First-principles data

TASK run on Mg2C in Fm-3m, -2.25% biaxial strain in the (001) plane finished: calculated band-gap energy = 1.3 eV
rSCAN run on Ga5InP4Sb2 in P3m1 finished: calculated band-gap energy = 0.0 eV
DFT-HSE06 run on Ni3 V2 in Cmcm finished: calculated band-gap energy = 0.0 eV
r2SCAN+D4 run on In2Al4N5P in P3m1 finished: calculated band-gap energy = 0.0 eV
rMS-RPBEl run on Si2Ge in P63/mmc finished: calculated band-gap energy = 0.0 eV
WC run on MgHgZnS3 in P3m1 finished: calculated band-gap energy = 0.8 eV
evGW@r2SCAN run on Ag1 C1 N1 O1 in R3m finished: calculated band-gap energy = 5.0 eV
GFN1-xTB (tight binding) run on Ge3 Si1 in P3m1 finished: calculated band-gap energy = 0.0 eV
DFT-HSE06 run on Co2 Sc4 Sn5 in C2/m, constrained to the Y4Co2Sn5 lattice finished: calculated band-gap energy = 0.0 eV
DFT-PBEsol run on Al2 As3 In2 N1 in Pmm2 finished: calculated band-gap energy = 0.0 eV
DFT-HSE06 run on Fe2WCSn in P4/mmm, -1% biaxial strain in the (001) plane finished: calculated band-gap energy = 0.0 eV
DFT-HSE06 run on Co3Ni3Ge2Si2 in Cm finished: calculated band-gap energy = 0.0 eV
DFT (LDA) run on Co1 La1 Pt1 Si2 in P4/nmm finished: calculated band-gap energy = 0.0 eV
vdW-DF2 run on Co1 Ir2 W1 in Amm2 finished: calculated band-gap energy = 0.0 eV
MS-B86bl run on Au3 In4 Mg2 Sr2 Zn1 in Cm finished: calculated band-gap energy = 0.0 eV
DFT-HSE06 run on pseudowollastonite-type strontium metasilicate finished: calculated band-gap energy = 6.4 eV
HSE12s run on Al5 Pt4 Ta1 in P4/mmm finished: calculated band-gap energy = 0.0 eV
DFT-HSE06 run on Mo1 Nb1 Se8 Ti2 in Cm, biaxially strained by +0.5% in the (100) plane finished: calculated band-gap energy = 0.0 eV
DFT-r2SCAN run on Ba1 Te3 Ti1 in P3m1 finished: calculated band-gap energy = 0.4 eV
DFT-r2SCAN run on Cd3 Ga3 Ge2 Pt1 in P-62m finished: calculated band-gap energy = 0.0 eV
ωB97X run on I2 S2 Zr1 in P-1 finished: calculated band-gap energy = 6.8 eV
HSE06+D3(BJ) run on Sn4SSe6Te in P3m1 finished: calculated band-gap energy = 0.0 eV
HSEsol run on Se2 Sn2 Te3 Zn3 in Imm2 finished: calculated band-gap energy = 0.0 eV
r2SCAN+rVV10 run on r-BN in R3m, +1.5% shear strain between [1-100] and [11-20] finished: calculated band-gap energy = 4.5 eV [measured: unstrained BN (3-layer polytype, R3m): optical gap = 5.95 eV (8 K, micro-photoluminescence)]